{"compound": "Lu2WO6", "space_group": "P2/c", "method": "HSE06 hybrid DFT", "computed band-gap energy [eV]": 4.74}
{"compound": "Ag₂CdSnSeS₃", "space_group": "Cm, No. 8", "method": "r2SCAN meta-GGA", "computed band-gap energy [eV]": 0.50}
{"compound": "ordered Ga₀.₇₅Al₀.₂₅N", "space_group": "P4̄m2, No. 115", "method": "r2SCAN meta-GGA", "computed band-gap energy [eV]": 2.71, "expt.": "Ga0.75Al0.25N (alloy, P63mc): band gap 3.95 eV (film, 106 nm, 300 K, spectroscopic ellipsometry)"}
{"compound": "Zn₆VO₄(PO₄)₃", "space_group": "P1, No. 1", "method": "HSE06 hybrid DFT", "computed band-gap energy [eV]": 5.18}
{"compound": "Na2Sn4O9", "space_group": "P-3c1", "method": "an optimally tuned hybrid with spin-orbit coupling", "computed band-gap energy [eV]": 4.28}
{"compound": "Ti7VO16", "space_group": "Immm", "method": "r2SCANh", "computed band-gap energy [eV]": 2.13, "expt.": "Ti0.875V0.125O2 (alloy, I41/amd): band gap 2.59 eV (295 K, diffuse reflectance)"}
{"compound": "Gd₃N₂Se", "space_group": "P3̄m1, No. 164", "method": "HSE06 hybrid DFT", "computed band-gap energy [eV]": 0.00}
{"compound": "BaUO₄ (barium monouranate)", "space_group": "Pbcm, No. 57", "method": "HSE06 hybrid DFT", "computed band-gap energy [eV]": 4.04}
{"compound": "triclinic zinc molybdenum oxide", "method": "DD-RSH-CAM with spin-orbit coupling", "computed band-gap energy [eV]": 7.06, "expt.": "optical gap 3.96 eV (roughly, as the cut-off of a 2 mm thickness, at an unstated temperature, by optical transmission, on a single crystal)"}
{"compound": "SiO₂ (silicon(IV) oxide)", "space_group": "Cm, No. 8", "method": "HSE06 hybrid DFT", "computed band-gap energy [eV]": 7.45, "expt.": "SiO2 (phase not stated): band gap 9.0 eV (300 K)"}
{"compound": "ordered BiTe₀.₅Se₂.₅", "space_group": "Cmcm, No. 63", "method": "HSE06 hybrid DFT", "computed band-gap energy [eV]": 0.00}
{"compound": "LaVO₄ (lanthanum orthovanadate)", "space_group": "P2₁/c, No. 14", "method": "an optimally tuned hybrid with spin-orbit coupling", "computed band-gap energy [eV]": 5.71, "expt.": "optical gap 3.4 eV (roughly, from a Tauc plot that assumes an indirect gap, at room temperature, by diffuse reflectance, on a polycrystal)"}
{"compound": "SnGe₂O₆", "space_group": "Pbcn, No. 60", "method": "r2SCAN+rVV10", "computed band-gap energy [eV]": 2.60}
{"compound": "Ag₁₈MnN₆Se₅O₁₈", "space_group": "P1, No. 1", "method": "HSE06 hybrid DFT", "computed band-gap energy [eV]": 0.65}
{"compound": "Y₇CoAl₂₄O₄₈", "space_group": "C2, No. 5", "method": "HSE06 hybrid DFT", "computed band-gap energy [eV]": 2.61}
{"compound": "Sr₂BeSi₂O₇", "space_group": "P4̄2₁m, No. 113", "method": "DD-r2SCANH with spin-orbit coupling", "computed band-gap energy [eV]": 8.85}
{"compound": "Sc₃Bi₂Te", "space_group": "P6̄2m, No. 189", "method": "r2SCAN+rVV10", "computed band-gap energy [eV]": 0.00}
{"compound": "Cu₁₆In₇BO₃₂", "space_group": "C2, No. 5", "method": "r2SCAN+U", "computed band-gap energy [eV]": 0.51}
{"compound": "HgAu₂SnSeS₃", "space_group": "Cm, No. 8", "method": "HSE06 hybrid DFT", "computed band-gap energy [eV]": 0.91}
{"compound": "OsS₂ (osmium(IV) sulfide)", "space_group": "Pnnm, No. 58", "method": "HSE06 hybrid DFT", "computed band-gap energy [eV]": 0.84, "expt.": "OsS2 (Pa-3): optical gap 2.0 eV (300 K, direct)"}
{"compound": "BaCeO₃ (barium cerium oxide)", "space_group": "Pnma, No. 62", "method": "HSE06 hybrid DFT", "computed band-gap energy [eV]": 4.18, "expt.": "optical gap 3.1 eV (powder, onset of absorption edge, air-annealed, optical transmission)"}
{"compound": "chalcopyrite silver aluminium diselenide", "space_group": "I4̄2d, No. 122", "method": "DD-r2SCANH with spin-orbit coupling", "computed band-gap energy [eV]": 2.71, "expt.": "band gap 2.55 eV (chalcopyrite)"}
{"compound": "Sr2MnGe2OS6", "space_group": "P-421m", "method": "HSE06 hybrid DFT", "computed band-gap energy [eV]": 3.46, "expt.": "band gap 3.51 eV (tetragonal)"}
{"compound": "Pd17In4Se4", "space_group": "I4/m", "method": "r2SCAN meta-GGA", "computed band-gap energy [eV]": 0.00}